DFT results

formula, space group, system, method, intrinsic (phonon-limited) resistivity ρ at 300 K [micro-ohm cm], conduction-electron mean free path at 300 K calculated with r2SCAN plus any correction for spin-orbit interaction [nm], expt.
trigonal intermetallic CoNi₂Be₃, "P3̄m1, #164", spin-orbit: if heavy, "phonons alone in r²SCAN, at 300 K", 4.46, 34.8, -
Ni3In2Se2, R-3m, spin-orbit: if heavy, "phonons alone in r²SCAN, at 300 K", 36.76, 5.7, -
rhombohedral intermetallic Ca₂Cu₉Zn₈, "R3̄m, #166", spin-orbit: if heavy, "phonons alone in r²SCAN, at 300 K", 16.55, 8.1, -
Ti2InC, P63/mmc, spin-orbit: if heavy, "phonons alone in r²SCAN, at 300 K", 11.87, 18.3, "resistivity = 20 μΩ cm (polycrystal, 295 K)"